Simulation summary

When CrPTe3 (C2/m, no. 12) (under biaxial strain of +2% in the (001) plane, other dimensions fixed) is calculated with rev-vdW-DF2, the N(E) within ~0.2 eV of EF is 0.389 states/eV per atom, the spin polarization P close to the Fermi level is -3.83 %, the maximum site-projected spin moment is 2.839 μB, the strain-induced change in total energy is 7.068 meV/atom and the average in-plane stress (tensile positive) is 1.995 GPa.

As measured, unstrained NiFe (alloy, Fm-3m) has an ordered moment of 2.6 μB (for Fe, neutron diffuse scattering). When L10 NiFe (P4/mmm, no. 123) ([110] axis strained by +2.25%, remaining dimensions unchanged) is calculated with r2SCAN, the N(E) within ~0.2 eV of EF is 0.637 states/eV per atom, the mean carrier speed at the Fermi energy is 5.097 10⁵ m/s, the spin polarization P close to the Fermi level is -57.22 % and the maximum site-projected spin moment is 2.981 μB.

We ran PBEsol on strontium copper selenide (SrCuSe2) (Cmcm, no. 63) (+1.2% (001) biaxial strain) and found that its N(E) within ~0.2 eV of EF is 0.142 states/eV per atom, its strain-induced change in total energy is 1.899 meV/atom and its average in-plane stress (tensile positive) is 1.042 GPa.

When technetium platinum oxide (TcPt3O6) (Cmmm, no. 65) is calculated with r2SCAN, the N(E) within ~0.2 eV of EF is 0.323 states/eV per atom.

When V3Te2Se4 (Cm) is calculated with r2SCAN+D3(BJ), the N(E) within ~0.2 eV of EF is 0.486 states/eV per atom.

When VHfCN (R3m) (+0.75% uniaxial strain along [1-100]) is calculated with rev-vdW-DF2, the N(E) within ~0.2 eV of EF is 0.460 states/eV per atom and the mean carrier speed at the Fermi energy is 3.905 10⁵ m/s.

We ran HSE06 on Cu3CS4 (I-42m) (+1% uniaxial strain along [001], other dimensions held) (remark: doubtful: the average over energy may be far from the value at the Fermi level itself, and can even change the other way) and found that its N(E) within ~0.2 eV of EF is 0.572 states/eV per atom.

We ran TM on Ti2Bi intermetallic (I4/mmm, no. 139) (external pressure of 2 GPa) and found that its N(E) within ~0.2 eV of EF is 1.165 states/eV per atom.

When IrCu4 intermetallic (Immm, no. 71) (keeping the IrNi4 lattice) is calculated with r2SCAN, the N(E) within ~0.2 eV of EF is 0.634 states/eV per atom.

We ran r2SCAN on MnFe3Co2Ni4 intermetallic (Pmm2, no. 25) and found that its N(E) within ~0.2 eV of EF is 0.688 states/eV per atom, its spin polarization P close to the Fermi level is -57.86 % and its maximum site-projected spin moment is 3.474 μB.

We ran r2SCAN on titanium tin nitride (Ti3Sn2N5) (C2/m, no. 12) (-1% (010) biaxial strain) and found that its N(E) within ~0.2 eV of EF is 0.441 states/eV per atom, its strain-induced change in total energy is 2.027 meV/atom and its average in-plane stress (tensile positive) is -2.743 GPa.

When potassium aluminum fluoride (K2AlF6) (P-3m1, no. 164) is calculated with r2SCAN, the N(E) within ~0.2 eV of EF is 1.419 states/eV per atom.